DFT results

* monoclinic Ba2AlSiP (P21/m): hybrid DFT (HSE06) calculated minimum vertical band gap 0.880 eV
* n = 3 Ruddlesden–Popper Sr4Ti3O10, at 12 GPa: hybrid DFT (HSE06) calculated minimum vertical band gap 3.755 eV
* orthorhombic Li2HgSnS2Se2 (Fmm2): QSGW calculated minimum vertical band gap 2.651 eV
* Ba2SbAsO6 (Cm): B3PW91 calculated minimum vertical band gap 2.158 eV, median optical transition energy E_med 8.588 eV
* monoclinic Sc2BiSbS6 (Cm), on the lattice of Sc2BiSbSe6: r2SCAN+D3(BJ) calculated minimum vertical band gap 1.716 eV
* C18H14O2S2 (P-1), at 1 GPa: HISS calculated minimum vertical band gap 1.750 eV, hole effective mass (harmonic mean over directions) 1.459 mₑ
* monoclinic Ga4Al3As7 (C2), C2 order with 48% unlike pairs: mBJ calculated minimum vertical band gap 2.006 eV
* AuBSe2 (I-42d): hybrid DFT (HSE06) calculated minimum vertical band gap 1.661 eV, median optical transition energy E_med 5.278 eV
* rhombohedral ordered Cd0.4Zn0.6S0.4Te0.6 (R3m), +1% biaxial strain in the (0001) plane: hybrid DFT (HSE06) calculated minimum vertical band gap 1.045 eV, energy difference ΔE with respect to the unstrained lattice 1.312 meV per atom, average in-plane stress (tensile positive) 0.900 GPa
* monoclinic Sn2H2Cl4 (P21/c): hybrid DFT (HSE06) calculated minimum vertical band gap 4.362 eV, hole effective mass (harmonic mean over directions) 1.862 mₑ
* rhombohedral GaS (gallium(II) sulfide) (R-3m), +2.4% uniaxial strain along [11-20]: B3PW91 calculated minimum vertical band gap 2.699 eV; vs experimental value: GaS (3-layer polytype, R-3m): band gap = 2.55 eV (film, room-temperature photoluminescence)
* SrZn2O3 (Immm): hybrid DFT (HSE06) calculated minimum vertical band gap 3.643 eV